Calculated properties

formula & space group & case & lab value & method & result \\
\hline
orthorhombic Cs$_{2}$NaGdSb$_{2}$ & Ibam, orthorhombic & - & - & r2SCAN+rVV10 & sizes of spin moments (with spin-orbit coupling, Gd) 7.09 μB \\
YRuP & Pnma & - & - & r²SCAN & unscreened plasma energy of free electrons 2.12 eV; least unscreened plasma energy over polarisations 1.73 eV; lowest plasmon 19.01 eV; sunlight absorbed by an opaque piece 51 %; daylight through a 10 nm film 31 %; width of hyperbolic range 0.00 eV \\
CuBr-IV & - & - & - & r2SCAN + SOC & valence spin splitting 0.00 meV; valence spin splitting coefficient α 0.00 eV Å; conduction spin splitting 0.00 meV; conduction spin splitting coefficient α 0.00 eV Å \\
orthorhombic TaNi$_{2}$TeSe & Pnma, orthorhombic & - & - & r2SCAN+rVV10 & permittivity at 633 nm (ε1) 3.9; permittivity at 633 nm (ε2) 19 \\
C5H6AgN3O2 & Fdd2 & - & volume = 11.51 Å³/atom (120 K, diffraction) & r2SCAN+rVV10 & volume 10.9 Å³/atom \\
K2PuSnTe4 & P2/m & 119Sn Mössbauer spectrum & - & r2SCAN+rVV10 & isomer shift against CaSnO3 or SnO2 (Sn) 3.00 mm/s; quadrupole splitting (Sn) -0.19 mm/s; field gradient Vzz (Sn) 2.25 ×10²¹ V/m²; field gradient's asymmetry (Sn) 0.04 \\
orthorhombic Zr$_{2}$RhAu & Amm2, orthorhombic & - & - & r²SCAN & energy of formation -0.73 eV/atom \\
monoclinic In$_{2}$Se$_{5}$ & C2/m, monoclinic & - & - & r2SCAN+rVV10 shifted to the HSE06 gap & refractive index at long wavelengths 3.14; electronic permittivity 9.84; refractive index at 589 nm 3.95; birefringence at long wavelengths 0.815; birefringence at 589 nm 1.770; onset of direct absorption at 1 per μm 1.92 eV \\